Simulation summary

compound & space group & case & theory & remark & result & measured \\
\hline
NiO & R-3m & - & LDA+U & - & net magnetic moment 0.00 μB per atom & - \\
hexagonal NaNbO2 & P6_3/mmc & - & DFT (PBE) & - & elastic constant C33 283.7 GPa; elastic constant C44 46.11 GPa & - \\
PdNiGe2 & P21/m & -0.75% uniaxial strain along [010] & PET-OMat-S (machine-learned potential) & - & volume 15.2 Å³ per atom & - \\
monoclinic Zr2TiTaSi8 & P2 & - & MACE-MPA-0 (machine-learned potential) & without LO-TO splitting & highest zone-center phonon frequency 344 cm⁻¹ & - \\
BiSbSeTe2 & - & 2D form & revPBE & doubtful & ionization potential 5.16 eV & - \\
orthorhombic K2NiSn2O6 & C222_1 & - & PBE+U & - & largest spin moment on one atom 1.780 μB & - \\
TiWAl6 & Cmmm & - & PET-MAD-S 1.6 (machine-learned potential) & - & volume 15.1 Å³ per atom & - \\
alpha-SnO & P4/nmm & +2.4% biaxial strain in the (001) plane & PBE+D3(BJ) & - & volume 18.0 Å³ per atom & unstrained SnO (P4/nmm): volume = 17.46 Å³/atom (diffraction) \\